Simulation summary

## ZnZrN₂ (zinc zirconium nitride) (space group Pna2₁), (210) surface
r²SCAN results
remark: perhaps lowered by a distortion
surface energy: 1.61 J/m2

## HoAuPb intermetallic (space group F4̄3m), (100) surface
r²SCAN results
surface energy: 1.11 J/m2

## Os₃Ge₇ (osmium germanide) (space group Im3̄m)
r²SCAN results
formation energy: 0.01 eV/atom

## Tb2Pt6Ga (space group C2/m)
r²SCAN results
shear modulus: 54 GPa
Young's modulus: 148 GPa

## Hf₃SiO₈ (space group P4̄3m)
r²SCAN results
net magnetic moment: 0.00 μB/atom

## K₂Ti₈O₁₇ (potassium titanium oxide) (space group C2/m)
r2SCAN+U results
volume: 13.2 Å³/atom

## Zn2SiO4 (space group Pbca), interstitial Ni
r2SCAN, against HSE06's band edges results
defect's donor level, below the conduction-band bottom: 0.90 eV
defect's deepest level, from the nearer band edge: 2.29 eV

## MoRu₃ intermetallic (space group P6₃/mmc)
r²SCAN results
volume: 14.0 Å³/atom

## Y₂Ir₂O₇ (yttrium iridate) (space group Fd3̄m)
GGA-PBEsol results
calculated band gap: 0.00 eV
experiment: band gap = 0.4 eV (optical conductivity at low temperature)

## Lu₁₆Bi₁₅AuO₄₈ (lutetium bismuth gold oxide) (space group R3)
r²SCAN results
remark: the magnetic order is undecided
largest atomic moment: 0.74 μB
magnetisation: 0.02 T
lead of parallel spins over the best other order: 0.0 meV per magnetic atom

## LaAs₂P₃ (space group P2₁/m)
r2SCAN+rVV10 results
volume: 22.1 Å³/atom

## La₄As₂I₃ (space group P3̄m1)
r2SCAN+rVV10 results
volume: 34.4 Å³/atom

## Ti₄C₃N (space group R3̄m), species: O2
r²SCAN results
energy given off on taking up O2: 8.27 eV per molecule
mass that the first step takes up as O2: 2.6 %

## Co₁₄Ni intermetallic (space group P4₂/mnm), (101) surface
r²SCAN results
surface energy: 2.38 J/m2

## NiVTe₂ (nickel vanadium telluride) (space group Pmna)
r²SCAN results
formation energy: -0.41 eV/atom

## chalcopyrite CdSiSb₂
HSEsol results
formation energy: 0.02 eV/atom

## Mo11FeSi24 (space group C2), (111) surface
r²SCAN results
surface energy: 1.88 J/m2

## K₂LiInAs₂ (potassium lithium indium arsenide) (space group Cmce)
r2SCAN+rVV10 results
net magnetic moment: 0.00 μB/atom

## Cs₈CoAu₈I₁₆Br₇ (space group P1)
r2SCAN+rVV10 results
remark: the magnetic order is undecided
largest atomic moment: 2.27 μB
magnetisation: 0.02 T
lead of parallel spins over the best other order: 0.0 meV per magnetic atom

## La₁₂Y₁₁BiO₂₄(O₂)₁₂ (space group Cm)
HSE results
calculated band gap: 4.93 eV

## LaAsO₃ (space group P2₁/m)
G0W0 with the Bethe-Salpeter equation (from r2SCAN) results
calculated optical gap by G0W0 and the Bethe-Salpeter equation: 4.50 eV
energy of the lowest direct exciton by G0W0 and the Bethe-Salpeter equation: 4.51 eV
calculated binding energy of the exciton that the optical gap counts: 0.38 eV

## Sc₂NiSi₃ (scandium nickel silicide) (space group P6/mmm), (112̄1) surface, non-spin-polarized
r²SCAN results
surface energy: 1.54 J/m2

## In24V7AsO56 (space group Fmm2)
HSE results
calculated band gap with spin-orbit coupling: 2.81 eV

## CaGd₇Ni₈O₁₆ (calcium gadolinium nickel oxide) (space group P1̄)
HSE results
calculated band gap: 0.00 eV

## Ag₈Mg₃Ga₄NbF₂₈ (space group P1)
r²SCAN results
remark: the magnetic order is undecided
net magnetic moment: 0.02 μB/atom

## MgPd₂In₃ intermetallic (space group Cmcm), (421) surface
r²SCAN results
work function: 4.24 eV

## KGd(CO3)2 (space group Pmc21)
r²SCAN results
remark: the magnetic order is undecided
largest atomic moment: 6.87 μB
magnetisation: 0.65 T
lead of parallel spins over the best other order: 0.0 meV per magnetic atom

## GeTa₃Te₆(010) surface (space group Pnma)
r²SCAN results
remark: on (010), O next to Te, H to Ta
energy of H2O's fragments side by side in r2SCAN: 2.14 eV

## CoPd2Pt2 (space group I4/mmm)
r²SCAN results
volume: 14.4 Å³/atom

## RhSiTe (space group Pbca)
the study of doping limits (r2SCAN, against HSE06's band edges) results
p-type doping limit above the valence-band top: 0.12 eV

## ScMnPt₂ intermetallic (space group Pmmm), (111) surface
r²SCAN results
work function: 3.80 eV

## CuCd2GaTe4 (space group I-42m)
the study of doping limits (r2SCAN, against HSE06's band edges) results
n-type doping limit below the conduction-band bottom: 0.37 eV
p-type doping limit above the valence-band top: 0.23 eV
higher doping limit: 0.37 eV